TlCuThSe3 [Cmcm] by r²SCAN+rVV10 => minimum optical phonon frequency at q = 0 26 cm^-1, highest phonon frequency 223 cm^-1
ThCoH6 [R-3m] by r2SCAN => maximum magnetic moment on an individual atom 0.68 μ_B, net magnetization 0.19 T, absolute value of the spin polarization at EF 68 %, energy by which FM order is favored over the best competing order 13 meV per magnetic atom
In3AlSe6 [Cm] by GW (G0W0@r²SCAN) => theoretical Eg 2.09 eV
Cs2KBiBr6 [No. 14] by r²SCAN+rVV10 => mass density 4.17 g cm⁻³, decomposition energy (negative if stable) 16 meV/atom, cohesion energy 2.98 eV atom⁻¹
HgO [Cmcm] by rev-vdW-DF2 => atomic volume 17.9 Å³/atom [experimental value: HgO (Imm2): volume = 16.13 Å³/atom (diffraction)]
Cu2CdSiSe4 [No. 82] by HSE06 => theoretical Eg (direct) 1.66 eV
hexagonal tripotassium bismuthide [No. 194] by HSE06 => theoretical Eg (direct) 0.54 eV
uranyl dibromide [No. 65] by HSE06 => theoretical Eg 3.05 eV
AlTi4N3 MAX phase by PBEsol => atomic volume 11.1 Å³/atom [experimental value: volume = 11.33 Å³/atom (diffraction)]
CaPdBN [P4/nmm] by r2SCAN => formation energy from the elements -1.04 eV atom⁻¹
NbIrB3 [No. 63], compare: mixture by BEEF-vdW against the same mixture => E(compound) − E(competing-phase mixture) in BEEF-vdW 16 meV/atom
foordite (tin niobate) by r²SCAN+rVV10 with independent particles and HSE06's gap => ion-clamped dielectric constant within the independent-particle approximation (IPA) 6.04, spread of the absorption onset energy E_onset between polarisations 0.22 eV, theoretical maximum solar cell efficiency for a film 500 nm thick 10.2 %, absorption coefficient at 589 nm 0.00 per μm